First-principles data

At the DFT-PBEsol level, Ga6P3As2Sb in Cm (-1% biaxial strain in the (010) plane) shows a theoretical E$_{gap}$ of 0.39 eV.

According to HSE06@PBE, PbZrO3 in P4mm (-0.75% biaxial strain in the (001) plane) has a theoretical E$_{gap}$ of 3.17 eV.

According to HSE06@PBE, cubic BaZrO$_{3}$ has a theoretical E$_{gap}$ of 4.98 eV. As measured, it has a band gap of 4.93 eV (powder, diffuse reflectance).

At the LDA (VWN) level, Cd$_{4}$SeTe$_{3}$ in P3m1 shows a theoretical E$_{gap}$ of 0.18 eV.

At the DFT-HSE06 level, SiSn in P63mc shows a theoretical E$_{gap}$ of 0.75 eV.

According to DFT-HSE06, SnSiO4 in Cc has a theoretical E$_{gap}$ of 4.57 eV.

At the RPBE level, InGaBAs3 in P3m1 (on the lattice of InGaBP3) shows a theoretical E$_{gap}$ of 0.00 eV.

According to r²SCAN+rVV10, TaNbO$_{5}$ in Pmn2$_{1}$ (uniaxial [001] strain of +2%) has a theoretical E$_{gap}$ of 2.55 eV.

According to HSE06@PBE, Na$_{2}$LiClBr$_{2}$ in P3m1 (under biaxial strain of -3% in the (0001) plane, other dimensions fixed) has a theoretical E$_{gap}$ of 5.50 eV.

According to DFT-PBEsol, AuAg$_{9}$InSb in Pm has a theoretical E$_{gap}$ of 0.00 eV.

According to DFT-r2SCAN, SnSi4C in P3m1 (+1.6% biaxial strain in the (0001) plane, other dimensions held) has a theoretical E$_{gap}$ of 0.00 eV.

At the DFT-PBEsol level, PbSn in R$\bar{3}$m shows a theoretical E$_{gap}$ of 0.00 eV.

At the HSE03 level, NaMnO$_{2}$ in P$\bar{1}$ (uniaxial [001] strain of +0.5%) shows a theoretical E$_{gap}$ of 3.74 eV.

According to DFT-HSE06, Sc$_{2}$SnHfO$_{6}$ in R$\bar{3}$ (at p = 3 GPa) has a theoretical E$_{gap}$ of 3.56 eV.

According to optB86b-vdW, GeC in P63/mmc has a theoretical E$_{gap}$ of 1.00 eV.

At the GW (G0W0 from PBE) level, α-Li$_{3}$N ((10$\bar{1}$0)-plane biaxial strain: -1.5%) shows a theoretical E$_{gap}$ of 1.79 eV. Experimentally, unstrained Li3N (hexagonal alpha-Li3N, P6/mmm) has a band gap of 2.18 eV (single crystal, optical measurement).

According to WC, SnGeSi$_{14}$ in P$\bar{4}$2m (uniaxial [001] strain of +3%) (remark: doubtful: the gap is so narrow that the bands may be crossed or inverted) has a theoretical E$_{gap}$ of 0.14 eV.

According to HSE06@PBE, Rb2TeCl3Br3 in R3m (+3% uniaxial strain along [11-20]) has a theoretical E$_{gap}$ of 2.86 eV.

At the GLLB-SC level, In4GaP5 in Imm2 (-1.5% uniaxial strain along [001]) shows a theoretical E$_{gap}$ of 1.64 eV. In experiments on unstrained Ga0.2In0.8P (alloy, F-43m), the band gap is 1.54 eV (single crystal, 300 K, direct, absorption).

At the DFT (LDA) level, Co$_{3}$Pt$_{3}$Al$_{2}$ in Fmmm (spin-unpolarized) shows a theoretical E$_{gap}$ of 0.00 eV.

According to B3LYP, Si$_{3}$Ge$_{2}$Sn in P3m1 ((0001)-plane biaxial strain: +0.5%) has a theoretical E$_{gap}$ of 1.35 eV.

At the HSE06@PBE level, NaBiS$_{2}$ in Cmmm shows a theoretical E$_{gap}$ of 1.68 eV. In experiments on NaBiS2 (alloy, Fm-3m), the band gap is 1.4 eV (nanostructure, optical absorption).

At the HSE06@PBE level, Mg$_{2}$ZnCl$_{6}$ in C2/m (constrained to the Mg$_{2}$CdCl$_{6}$ lattice) shows a theoretical E$_{gap}$ of 5.69 eV.

At the PBE0@PBE level, In$_{3}$GaS$_{4}$ in I422 (at p = 0.5 GPa) shows a theoretical E$_{gap}$ of 1.27 eV.

According to DFT-r2SCAN, hexagonal BN has a theoretical E$_{gap}$ of 4.15 eV. Measurements on BN (P63/mmc) find a band gap of 6.4 eV (hexagonal, approximate).

At the SCAN level, 2H-WTe$_{2}$ in P6$_{3}$/mmc shows a theoretical E$_{gap}$ of 0.85 eV. When WTe2 (1T' monolayer, Pmn21) is measured, the band gap is 0.06 eV (monolayer, film, doped, ARPES).

According to DFT-PBEsol, WMnCo2P2 in Pmn21 (+1% biaxial strain in the (100) plane) has a theoretical E$_{gap}$ of 0.00 eV.

According to rSCAN, AgAlSeTe in Cc (-2.4% biaxial strain in the (001) plane) has a theoretical E$_{gap}$ of 1.53 eV.

At the HSE06@PBE level, NaZnCO$_{3}$F in P$\bar{6}$m2 (at p = 6 GPa) shows a theoretical E$_{gap}$ of 4.24 eV.

According to DFT-r2SCAN, La2MnAlO6 in R-3 has a theoretical E$_{gap}$ of 0.00 eV.

At the HSE06@PBE level, InGa3Te4 in P3m1 shows a theoretical E$_{gap}$ of 0.65 eV.

According to GW (G0W0 from PBE), wurtzite CdTe in P6$_{3}$mc has a theoretical E$_{gap}$ of 1.20 eV. Experiment gives CdTe (P63mc) a band gap of 1.47 eV (film, UV-Vis absorption).